Computed values

| Crystal | Symmetry | Case | Functional | Remark | Result | experiment |
|---|---|---|---|---|---|---|
| YScIr | Pnma | (001) surface, 17.1 Å film | DFT (r2SCAN) | - | mean nearest-neighbour distance 2.710 Å; slab thickness d between the centres of the outermost atoms 16.19 Å; smallest interatomic separation 2.611 Å | - |
| FePt4Zn(110) surface | P4/mmm | 3.9 Å film | DFT (PBEsol) | - | net magnetic moment μ 0.64 Bohr magnetons per atom | - |
| M-type GdTaO4 | C2/c | - | HSEsol | - | highest spin magnetic moment among all atomic sites 6.936 Bohr magnetons | - |
| SrHN(110) surface | I4mm | 15.9 Å film | r2SCAN+SOC | - | VBM depth below vacuum 2.35 eV | - |
| ScHfP2 | R-3m | - | DFT (PBEsol) | - | cell volume per atom 17.7 A^3/atom | - |
| SnGeTe3(010) surface | Ima2 | 12.6 Å film | HSE12 | doubtful | work function Φ 4.62 eV | - |
| Ni2SiO4 | Fd-3m | B_Ni defect, 1 in 8 | hybrid DFT (HSE06) | - | calculated max. energy gap near E_F 2.095 eV; calculated HOMO-LUMO energy gap ΔE_HL 1.284 eV; net spin magnetization integrated over the cell 13 Bohr magnetons; highest spin magnetic moment among all atomic sites 1.746 Bohr magnetons | - |
| Cs2CuMnCl6(100) surface | I4/mmm | 14.4 Å film | SevenNet-0 (machine-learned potential) | - | surface energy γ 0.09 J/m2 | - |
| full-Heusler FeCo2Si | - | - | MS2 | - | density of electronic states g(E) within roughly 0.4 eV on either side of the Fermi level 0.651 states/eV per atom; degree of spin polarisation around E_F -50.50 %; highest spin magnetic moment among all atomic sites 2.921 Bohr magnetons | ordered moment 2.6 μB (L2_1 full Heusler, for Fe, 300 K, XMCD at L2) |
| Al6PAs3Sb2 | Pm | - | Hartree-Fock | - | calculated max. energy gap near E_F 6.721 eV; calculated HOMO-LUMO energy gap ΔE_HL 6.721 eV | - |
| Sr4O2TeSe | Amm2 | - | r2SCAN0 | doubtful: it includes the strain energy of another functional's geometry | enthalpy of mixing ΔH_mix from the Cmcm end members Sr2OTe and Sr2OSe 8.653 meV atom⁻¹ | - |
| Hg3Mg6Se4S2Te3 | Cm | - | AK13 | - | hole effective mass (harmonic mean over directions) 0.402 m_0 | - |
| Fe2Ir3(0001) surface | R-3m | 10.6 Å film | PBEsol+DMFT | - | calculated energy band gap 0.00 eV | - |
| Pd8InGa2 | Immm | Au_Pd defect (next to 2 Ga, 2 In and 7 Pd), 1 in 24 | optPBE-vdW | doubtful: it includes the strain energy of another functional's geometry | substitutional energy 0.12 eV | - |
| Cr5Al(110) surface | P4/mmm | 8.1 Å film | r2SCAN+rVV10 | doubtful | density of electronic states g(E) within roughly 0.2 eV on either side of the Fermi level 0.786 states/eV per atom; degree of spin polarisation around E_F 5.19 %; highest spin magnetic moment among all atomic sites 3.395 Bohr magnetons | - |
| RhCo3 | R-3m | - | DFT (PBEsol) | - | enthalpy of formation 0.09 eV per atom | - |
| BaSr3Sb2O | I4mm | - | hybrid DFT (HSE06) | - | polycrystalline shear modulus in the Voigt-Reuss-Hill approximation 26.36 GPa; modulus of elasticity (Hill average) 64.48 GPa; elastic tensor component C11 82.42 GPa; elastic tensor component C12 24.31 GPa; elastic tensor component C13 21.31 GPa; elastic tensor component C33 56.89 GPa | - |
| AgAl3AsPTe2 | I212121 | - | PET-OMat-S (machine-learned potential) | - | isotropic aggregate V_S 1.815 km s⁻¹; θ_D from the mean sound velocity 204.8 K | - |
| FrMnO6At | P312 | Fr_i[0] defect, 27-atom cell | hybrid DFT (HSE06) | not the ground state | calculated HOMO-LUMO energy gap ΔE_HL 0.000 eV; net spin magnetization integrated over the cell 8 Bohr magnetons; highest spin magnetic moment among all atomic sites 2.853 Bohr magnetons | - |
| BaSnO3 | P4/mmm | Va_O[0] defect (site 1 of 2), under -3% of biaxial strain in the (001) plane, 30-atom cell, from the pure elements | DFT (PBEsol) | - | ΔE_f 3.83 eV | - |
| La4Pt3Au | Pmm2 | La_i[0] defect, 32-atom cell, from the pure elements | MACE-MPA-0 (machine-learned potential) | - | ΔE_f 2.32 eV | - |
| Pt4SeS7 | Pm | - | DFT-LDA | - | average electron effective mass 0.28 m_0 | - |
| Ca5Ir3O12 | P-62m | C_O defect (4-fold site), 1 in 24 | DFT (PBEsol) | - | substitutional energy 4.25 eV | - |
| Co2Ni5Ir | I4/mmm | - | PET-OMat-S (machine-learned potential) | - | enthalpy of formation 0.02 eV per atom | - |
| FeZrAs2 | P4/nmm | As_i[0] defect, 32-atom cell | LAK | - | density of electronic states g(E) within roughly 0.4 eV on either side of the Fermi level 0.455 states/eV per atom | - |
| η-Mn3N2 | I4/mmm | - | DFT (PBEsol) | not the ground state | calculated energy band gap 0.00 eV | - |
| Hf5Si4 | P-31m | O_i[0] defect, 54-atom cell, Si-rich | DFT (PBEsol) | - | ΔE_f -2.28 eV | - |
| V2Se | P4/nmm | Br_Se defect, 1 in 8 | rVV10 | - | substitutional energy 0.59 eV | - |
| OsO2Cl2 | I4/mmm | ultrathin sheet, 3 layers | HSE06+D3(BJ) | doubtful: the run may have ended in a false, metastable or unconverged electronic or spin state | work function Φ 7.29 eV | - |
| Ga4Se3S | C2/m | ultrathin sheet, 3 layers | r2SCAN+D3(BJ) | - | calculated min. direct gap 1.918 eV | - |
| Cd2ZnS2Te | P3m1 | - | DFT (PBEsol) | - | elastic tensor component C13 38.38 GPa; elastic tensor component C33 95.58 GPa; elastic tensor component C44 16.08 GPa; polycrystalline Poisson's ratio ν (Hill average) 0.346 | - |
| CuCdGaS3 | Cm | O_S defect (next to 2 Cd, 1 Cu and 1 Ga), 1 in 18 | DFT (r2SCAN) | - | substitutional energy -0.82 eV | - |